compound	space group	system	functional	remark	maximum zone-center phonon frequency (no LO-TO splitting) [1/cm]	experiment
CsAu3Se2	P-3m1, no. 164	-2.25% biaxial strain in the (10-10) plane	MACE-MPA-0+D3(BJ) (machine-learned potential)	without LO-TO splitting	234	-
ordered Mg2Sn0.5Si0.5O4	P3m1, no. 156	+1.5% uniaxial strain along [0001]	DFT-PBEsol	without LO-TO splitting	875	-
TaNbCSi	R3m, no. 160	-	PET-OMAD-S (machine-learned potential)	without LO-TO splitting	663	-
Cd3SeTe2	P3m1	at 4.5 GPa	DFT (LDA)	without LO-TO splitting	209	-
ScAlO3	R3m	-	DFT-PBE	without LO-TO splitting	658	-
V3Co2NiSi3	P3m1	-	MACE-MPA-0 (machine-learned potential)	without LO-TO splitting	325	-
löllingite (iron diarsenide)	-	-	DFT-PBEsol	without LO-TO splitting	342	-
epsilon-elemental iron	-	-	MACE-MPA-0 (machine-learned potential)	without LO-TO splitting	201	-
Ba2TaSnO6	P4/mmm, no. 123	-	MACE-MPA-0 (machine-learned potential)	without LO-TO splitting	554	-
ordered Hf0.5Zr0.5GeO4	I-4, no. 82	-	MACE-MPA-0 (machine-learned potential)	without LO-TO splitting	729	-
ordered Cd0.5Mg0.5S0.5Se0.5	P3m1, no. 156	+1.5% biaxial strain in the (0001) plane, other dimensions held	DFT-PBE	without LO-TO splitting	308	-
ordered Cd0.5Hg0.5S0.5Te0.5	P3m1, no. 156	-	DFT-PBE	without LO-TO splitting	240	-
MgLi2	Fd-3m	-	SevenNet-0 (machine-learned potential)	without LO-TO splitting	464	-
ZnGeI6	-	isolated sheet	DFT-PBE	without LO-TO splitting	190	-
PbAl2HfO6	P4/mmm, no. 123	-	DFT-PBE	without LO-TO splitting	818	-
2H-tungsten(IV) sulfide	P63/mmc, no. 194	-	GFN1-xTB (tight binding)	without LO-TO splitting	450	highest zone-centre phonon = 438.3 cm⁻¹ (powder, 300 K, infrared reflectance)
Ga2AsBi	P-4m2, no. 115	-2.25% biaxial strain in the (110) plane	AM05	without LO-TO splitting	233	-
SnPtS4	C2/m	-	optB88-vdW	without LO-TO splitting	318	-
Sn3Ge2Pb	Imm2, no. 44	-	PET-OMat-S (machine-learned potential)	without LO-TO splitting	209	-
ordered Mg0.75Zn0.25S	Pm-3m, no. 221	-0.75% biaxial strain in the (001) plane	PET-OMAD-S+D3(BJ) (machine-learned potential)	without LO-TO splitting	351	-
rock-salt zirconium(III) nitride	-	-	DFT-PBE	without LO-TO splitting	477	-
half-Heusler LuNiSb	-	-	AM05	without LO-TO splitting	213	-
FeCoMn2	Fm-3m, no. 225	-	MACE-MPA-0 (machine-learned potential)	without LO-TO splitting	233	-
ordered Ge0.25Si0.75	P2/m, no. 10	-	SevenNet-0 (machine-learned potential)	without LO-TO splitting	396	Ge0.25Si0.75 (diamond-type random alloy, Fd-3m): highest zone-centre phonon = 502 cm⁻¹ (film, 300 K, Raman scattering)
titanium orthosilicate (TiSiO4)	Cmmm, no. 65	on the lattice of SnSiO4	DFT-PBE	without LO-TO splitting	732	-
In3Al4As3Sb4	R3m, no. 160	-	PET-OMAD-S (machine-learned potential)	without LO-TO splitting	349	-
InAlPSb	Pmm2	+2.4% uniaxial strain along [001]	PET-OMat-S (machine-learned potential)	without LO-TO splitting	352	-
RuCu2	Fm-3m	-	WC	without LO-TO splitting	225	-
InAsF4	Cmmm	-	PET-MAD-S 1.6 (machine-learned potential)	without LO-TO splitting	424	-
diantimony tritelluride (Sb2Te3)	-	isolated sheet, +1.6% uniaxial strain along a shortest lattice vector, other dimensions held	PET-OMat-S (machine-learned potential)	without LO-TO splitting	164	-
SnSi4C5	I-4m2	-	MACE-MPA-0 (machine-learned potential)	without LO-TO splitting	815	-
PdNiCuAg	Cm	-	EAM (force field)	without LO-TO splitting	235	-